When B₅AlSb₆ (space group P3m1) is calculated with PET-OMAD-S (machine-learned potential), the lowest zone-center optical phonon frequency (negative if imaginary) is 41.67 cm^-1.
When ScTlSe₂ (space group R3̄m) (uniaxial [0001] strain of -1.2%) is calculated with DFT (PBE), the V/N is 27 Å³/atom.
When GeHfO4 (space group P-421m) is calculated with DFT (PBE), the formation enthalpy is -2.5 eV atom⁻¹.
As measured, unstrained CsVBr3 (P63/mmc) has a volume of 31.36 Å³/atom (diffraction). We ran DFT (r2SCAN) on CsVBr₃ (space group P6₃/mmc) ((101̄0) plane strained biaxially by +1.5%) (remark: not the ground state) and found that its V/N is 33 Å³/atom.
When GeBi₂S₂Te₂ (space group I4̄m2) is calculated with PET-MAD-S 1.6 (machine-learned potential), the formation enthalpy is -0.1 eV atom⁻¹.
When Pb₃Ti₃WO₁₂ (space group R3) is calculated with DFT (PBEsol) (remark: without LO-TO splitting), the highest-frequency Γ mode without LO–TO splitting is 873 cm^-1.
We ran DFT (PBE) on tetragonal double perovskite Sr₂GaSbO₆ (remark: doubtful: it includes the strain energy of another functional's geometry) and found that its energy relative to the P4/mbm phase is -13.89 meV/atom.
When Cu₂ScGaO₄ (space group P3̄m1) is calculated with DFT (PBE), the bulk modulus K is 138 GPa.
In the lab, SnSSe (alloy, P-3m1) shows a band gap of 1.59 eV (nanostructure, diffuse reflectance). We ran PBE+D3(BJ) on SnSSe (space group Cm) and found that its calculated energy band gap is 0.6 eV.
When YScN₂ (space group P3̄m1) is calculated with hybrid DFT (HSE06) (remark: doubtful: the step to a band edge, which was taken from another method's bands, may not hold here), the calculated minimum vertical band gap is 1.540 eV.
When InAlO₃ (space group R3c) is calculated with DFT (r2SCAN), the density is 6.193 g/cc, the average nearest-neighbor distance ⟨d_NN⟩ is 1.930 Å, the a is 5.145 Å and the average distance from the In site to its 6 nearest neighbors is 2.195 Å.
When HfZrCN (space group P2/m) (uniaxial [001] strain of -0.5%) is calculated with DFT (PBEsol), the distance from nitrogen to the furthest atom in its first coordination sphere is 2.302 Å and the average lateral strain is 0.113 %.
We ran r²SCAN+D3(BJ) on PaOBr₃ (space group C2/m) ([100], [010] shear strain component = +3.6%) and found that its strain energy is 0.531 meV/atom and its τ_shear is 0.159 GPa.
When PbSnNF (space group Amm2) is calculated with DFT-LDA (remark: doubtful), the lowest zone-center optical phonon frequency (negative if imaginary) is -93.89 cm^-1.
When TaNbCo₄ (space group P3̄m1) ((0001) plane strained biaxially by -1%) is calculated with DFT (PBE), the DOS near E_F (about ±0.4 eV) is 1.479 states/eV per atom, the spin polarization near E_F is -6.86 %, the largest local spin magnetic moment μ_spin is 0.530 μ_B, the strain energy is 3.738 meV/atom and the ⟨σ_∥⟩ (tension positive) is -4.059 GPa.
When Ti₃MoCo₂ (space group Fmm2) is calculated with DFT (PBE), the DOS near E_F (about ±0.2 eV) is 1.298 states/eV per atom.
We ran B3PW91 on PbGeP₂ (space group P3m1) (same cell size and shape as PbSiP₂) (remark: doubtful: the step to a band edge, which was taken from another method's bands, may not hold here) and found that its calculated minimum vertical band gap is 1.448 eV.
When Li₂TaNbS₆ (space group R3̄) is calculated with SCAN (remark: doubtful: the gap is so narrow that the bands may be crossed or inverted), the calculated minimum vertical band gap is 0.130 eV.
We ran GW (G0W0 from PBE) on Li₆PAs (space group P6̄m2) ((101̄0) plane strained biaxially by +1.5%) and found that its calculated minimum vertical band gap is 2.614 eV.
We ran PET-OMAD-S (machine-learned potential) on TaNbO₅ (space group I4mm) (at 2 GPa) and found that its V/N is 19 Å³/atom.
When Sr₂HfTiO₆ (space group P4/mmm) (uniaxial [100] strain of +3%) is calculated with DFT (PBEsol), the V/N is 13 Å³/atom.
When Ga₅BiAl₂O₁₂ (space group R3) is calculated with DFT (PBEsol), the V/N is 10 Å³/atom.
We ran DFT (PBE) on LuSbPNF₂ (space group Pm) ((010) plane strained biaxially by +0.8%) and found that its a is 7.138 Å, its b-axis lattice constant is 3.754 Å, its unit-cell parameter c is 8.377 Å, its density is 5.671 g/cc, its average nearest-neighbor distance ⟨d_NN⟩ is 2.157 Å and its minimum first-shell distance around Lu is 2.016 Å.
We ran RPBE on TaSiC₂ (space group P3m1) (P3m1 ordered phase, 12% dissimilar pairs) (remark: doubtful: it includes the strain energy of another functional's geometry) and found that its relative energy vs. the P3m1 ordering with 25% heteroatomic pairs is -44.56 meV/atom.